{"formula": "MgZnAgF5", "sg": "Cmc21", "xc": "DFT-PBEsol", "G_Hill [GPa]": 22.34, "isotropic Young's modulus in the Voigt–Reuss–Hill (VRH) scheme [GPa]": 60.87, "highest zone-center phonon frequency of the computed cell [cm⁻¹]": 492.7, "enthalpy of mixing ΔH_mix from the Cmcm end members Mg2AgF5 and Zn2AgF5 [meV/atom]": 0.142, "Poisson's ratio νH in the Hill approximation": 0.362, "longitudinal wave speed cL in a polycrystal [km/s]": 4.653}
{"formula": "Y3AsS2", "sg": "P-3m1, No. 164", "xc": "PET-OMAD-S (machine-learned potential)", "G_Hill [GPa]": 45.34, "isotropic Young's modulus in the Voigt–Reuss–Hill (VRH) scheme [GPa]": 116.4, "C11 [GPa]": 149.4, "C12 [GPa]": 48.46, "C13 [GPa]": 71.80, "C33 [GPa]": 122.7}
{"formula": "AgCuAlInTe4", "sg": "I-4, No. 82", "xc": "PET-OMat-S (machine-learned potential)", "G_Hill [GPa]": 16.73, "isotropic Young's modulus in the Voigt–Reuss–Hill (VRH) scheme [GPa]": 44.43, "enthalpy of mixing ΔH_mix from the I-42m end members AgCuAl2Te4 and AgCuIn2Te4 [meV/atom]": -3.181, "Poisson's ratio νH in the Hill approximation": 0.328, "longitudinal wave speed cL in a polycrystal [km/s]": 3.458, "polycrystalline transverse sound velocity [km/s]": 1.749}
{"formula": "BaSr3Mg4Ag4", "sg": "Amm2, No. 38", "xc": "PET-OMat-S (machine-learned potential)", "G_Hill [GPa]": 11.69, "isotropic Young's modulus in the Voigt–Reuss–Hill (VRH) scheme [GPa]": 30.64, "highest zone-center phonon frequency of the computed cell [cm⁻¹]": 245.2, "enthalpy of mixing ΔH_mix from the I4/mmm end members BaMgAg and SrMgAg [meV/atom]": 0.728, "Poisson's ratio νH in the Hill approximation": 0.310, "longitudinal wave speed cL in a polycrystal [km/s]": 3.131}
{"formula": "HfZrIr6B", "sg": "F-43m, No. 216", "xc": "MACE-MPA-0 (machine-learned potential)", "G_Hill [GPa]": 140.7, "isotropic Young's modulus in the Voigt–Reuss–Hill (VRH) scheme [GPa]": 363.7, "highest zone-center phonon frequency of the computed cell [cm⁻¹]": 633.7, "enthalpy of mixing ΔH_mix from the Fm-3m end members Zr2Ir6B and Hf2Ir6B [meV/atom]": 2.200, "Poisson's ratio νH in the Hill approximation": 0.292, "longitudinal wave speed cL in a polycrystal [km/s]": 5.172}
{"formula": "Y2InGaAl3N7", "sg": "Cm", "xc": "PET-MAD-S 1.6 (machine-learned potential)", "G_Hill [GPa]": 60.25, "isotropic Young's modulus in the Voigt–Reuss–Hill (VRH) scheme [GPa]": 160.3, "highest zone-center phonon frequency of the computed cell [cm⁻¹]": 761.1, "enthalpy of mixing ΔH_mix from the Cm end members In3GaAl3N7 and Y3GaAl3N7 [meV/atom]": 3.633, "Poisson's ratio νH in the Hill approximation": 0.330, "longitudinal wave speed cL in a polycrystal [km/s]": 6.986}
{"formula": "Co3Cu5", "sg": "P2/m, No. 10", "xc": "SevenNet-l3i5 (machine-learned potential)", "G_Hill [GPa]": 58.74, "isotropic Young's modulus in the Voigt–Reuss–Hill (VRH) scheme [GPa]": 160.5, "highest zone-center phonon frequency of the computed cell [cm⁻¹]": 279.9, "Poisson's ratio νH in the Hill approximation": 0.366, "longitudinal wave speed cL in a polycrystal [km/s]": 5.566, "polycrystalline transverse sound velocity [km/s]": 2.558}
{"formula": "K2AgAuSeS", "sg": "Cm", "xc": "DFT-PBEsol", "G_Hill [GPa]": 17.76, "isotropic Young's modulus in the Voigt–Reuss–Hill (VRH) scheme [GPa]": 45.83, "highest zone-center phonon frequency of the computed cell [cm⁻¹]": 266.1, "enthalpy of mixing ΔH_mix from the P-6m2 end members K2AgAuS2 and K2AgAuSe2 [meV/atom]": 1.308, "Poisson's ratio νH in the Hill approximation": 0.290, "longitudinal wave speed cL in a polycrystal [km/s]": 3.350}
{"formula": "Bi2TeSe2", "sg": "Cm", "xc": "SevenNet-0+D3(BJ) (machine-learned potential)", "G_Hill [GPa]": 12.07, "isotropic Young's modulus in the Voigt–Reuss–Hill (VRH) scheme [GPa]": 32.93, "enthalpy of mixing ΔH_mix from the R3m end members Bi2Te3 and Bi2Se3 [meV/atom]": -8.597, "Poisson's ratio νH in the Hill approximation": 0.365}
{"formula": "BaCa3Pd", "sg": "I4mm", "xc": "PET-OMat-S (machine-learned potential)", "G_Hill [GPa]": 10.31, "isotropic Young's modulus in the Voigt–Reuss–Hill (VRH) scheme [GPa]": 25.86, "C11 [GPa]": 40.14, "C12 [GPa]": 12.27, "C13 [GPa]": 8.80, "C33 [GPa]": 23.62}
{"formula": "KInO2", "sg": "P63/mmc, No. 194", "xc": "DFT-PBEsol", "G_Hill [GPa]": 49.56, "isotropic Young's modulus in the Voigt–Reuss–Hill (VRH) scheme [GPa]": 126.7, "C11 [GPa]": 186.1, "C12 [GPa]": 73.80, "C13 [GPa]": 44.94}
{"formula": "Mg3La3PdIn2", "sg": "P-62m, No. 189", "xc": "MACE-MPA-0 (machine-learned potential)", "G_Hill [GPa]": 29.30, "isotropic Young's modulus in the Voigt–Reuss–Hill (VRH) scheme [GPa]": 73.65, "C11 [GPa]": 82.75, "C12 [GPa]": 28.21, "C13 [GPa]": 39.21, "C33 [GPa]": 76.08}
{"formula": "Ti5NbC2", "sg": "Pm, No. 6", "xc": "PET-MAD-S 1.6 (machine-learned potential)", "G_Hill [GPa]": 55.98, "isotropic Young's modulus in the Voigt–Reuss–Hill (VRH) scheme [GPa]": 149.1, "highest zone-center phonon frequency of the computed cell [cm⁻¹]": 681.9, "enthalpy of mixing ΔH_mix from the Pmmn end members Nb3C and Ti3C [meV/atom]": 9.309, "Poisson's ratio νH in the Hill approximation": 0.331, "longitudinal wave speed cL in a polycrystal [km/s]": 6.615}
{"formula": "ordered Mo0.5W2.5Si", "sg": "P-4m2, No. 115", "xc": "PET-OMat-S (machine-learned potential)", "G_Hill [GPa]": 147.3, "isotropic Young's modulus in the Voigt–Reuss–Hill (VRH) scheme [GPa]": 374.9, "highest zone-center phonon frequency of the computed cell [cm⁻¹]": 315.9, "enthalpy of mixing ΔH_mix from the Pm-3n end members Mo3Si and W3Si [meV/atom]": -0.064, "Poisson's ratio νH in the Hill approximation": 0.272, "longitudinal wave speed cL in a polycrystal [km/s]": 5.652}
{"formula": "Pb3SnS3Se", "sg": "R3m, No. 160", "xc": "PET-OMAD-S (machine-learned potential)", "G_Hill [GPa]": 24.35, "isotropic Young's modulus in the Voigt–Reuss–Hill (VRH) scheme [GPa]": 63.30, "C11 [GPa]": 84.66, "C12 [GPa]": 28.41, "C13 [GPa]": 45.07, "C33 [GPa]": 67.83}
{"formula": "L12 Mg3In", "sg": "Pm-3m, No. 221", "xc": "PET-OMAD-S (machine-learned potential)", "G_Hill [GPa]": 17.82, "isotropic Young's modulus in the Voigt–Reuss–Hill (VRH) scheme [GPa]": 46.24, "C11 [GPa]": 60.52, "C12 [GPa]": 26.87, "C44 [GPa]": 18.51, "Poisson's ratio νH in the Hill approximation": 0.298}
{"formula": "YPd3Au4", "sg": "Immm, No. 71", "xc": "PET-OMat-S (machine-learned potential)", "G_Hill [GPa]": 36.34, "isotropic Young's modulus in the Voigt–Reuss–Hill (VRH) scheme [GPa]": 99.62, "Poisson's ratio νH in the Hill approximation": 0.371, "longitudinal wave speed cL in a polycrystal [km/s]": 3.557, "polycrystalline transverse sound velocity [km/s]": 1.613, "Debye characteristic temperature from elastic data [K]": 207.5}
{"formula": "CsRbCd8P4Bi2", "sg": "C2/m, No. 12", "xc": "PET-OMAD-S (machine-learned potential)", "G_Hill [GPa]": 17.31, "isotropic Young's modulus in the Voigt–Reuss–Hill (VRH) scheme [GPa]": 44.96, "highest zone-center phonon frequency of the computed cell [cm⁻¹]": 280.1, "enthalpy of mixing ΔH_mix from the R-3m end members RbCd4P2Bi and CsCd4P2Bi [meV/atom]": 1.376, "Poisson's ratio νH in the Hill approximation": 0.299, "longitudinal wave speed cL in a polycrystal [km/s]": 3.118}
{"formula": "Cd4Hg2MgZnTe8", "sg": "P1, No. 1", "xc": "PET-OMat-S+D3(BJ) (machine-learned potential)", "G_Hill [GPa]": 12.77, "isotropic Young's modulus in the Voigt–Reuss–Hill (VRH) scheme [GPa]": 34.62, "highest zone-center phonon frequency of the computed cell [cm⁻¹]": 258.3, "enthalpy of mixing ΔH_mix from the Cm end members Cd2HgZnTe4 and Cd2HgMgTe4 [meV/atom]": 0.414, "Poisson's ratio νH in the Hill approximation": 0.355, "longitudinal wave speed cL in a polycrystal [km/s]": 3.070}
{"formula": "ferroelectric lithium metatantalate", "sg": "R3c, No. 161", "experiment": "shear modulus 92.02 GPa (trigonal, 298 K, Hill average of single-crystal elastic constants), Young's modulus 200 GPa (approximate value), C11 233 GPa (296 K, ultrasonic velocities), C12 47 GPa (single crystal, 298 K, constant field), C13 79 GPa, C33 276 GPa (298 K)", "xc": "DFT (LDA)", "G_Hill [GPa]": 96.60, "isotropic Young's modulus in the Voigt–Reuss–Hill (VRH) scheme [GPa]": 235.5, "C11 [GPa]": 250.4, "C12 [GPa]": 55.12, "C13 [GPa]": 92.45, "C33 [GPa]": 286.8}
{"formula": "Na2LiBa3SbBi2", "sg": "Amm2, No. 38", "xc": "MACE-MPA-0 (machine-learned potential)", "G_Hill [GPa]": 14.06, "isotropic Young's modulus in the Voigt–Reuss–Hill (VRH) scheme [GPa]": 34.96, "highest zone-center phonon frequency of the computed cell [cm⁻¹]": 231.1, "enthalpy of mixing ΔH_mix from the P-62m end members Na3Ba3SbBi2 and Li3Ba3SbBi2 [meV/atom]": -1.855, "Poisson's ratio νH in the Hill approximation": 0.243, "longitudinal wave speed cL in a polycrystal [km/s]": 2.835}
{"formula": "LaRhNiGa2", "sg": "P4/nmm", "xc": "MACE-MPA-0 (machine-learned potential)", "G_Hill [GPa]": 27.74, "isotropic Young's modulus in the Voigt–Reuss–Hill (VRH) scheme [GPa]": 75.16, "C11 [GPa]": 134.1, "C12 [GPa]": 46.59, "C13 [GPa]": 72.62, "C33 [GPa]": 126.8}
{"formula": "Ba2RuO2Se2", "sg": "C2/m, No. 12", "xc": "DFT-PBEsol", "G_Hill [GPa]": 28.42, "isotropic Young's modulus in the Voigt–Reuss–Hill (VRH) scheme [GPa]": 73.14, "maximum site-projected spin moment [Bohr magnetons]": 1.120, "Poisson's ratio νH in the Hill approximation": 0.287}
{"formula": "CuAg5Al9", "sg": "C2, No. 5", "xc": "PET-OMAD-S (machine-learned potential)", "G_Hill [GPa]": 34.72, "isotropic Young's modulus in the Voigt–Reuss–Hill (VRH) scheme [GPa]": 93.14, "highest zone-center phonon frequency of the computed cell [cm⁻¹]": 315.2, "enthalpy of mixing ΔH_mix from the Immm end members Ag2Al3 and Cu2Al3 [meV/atom]": 9.049, "Poisson's ratio νH in the Hill approximation": 0.341, "longitudinal wave speed cL in a polycrystal [km/s]": 4.928}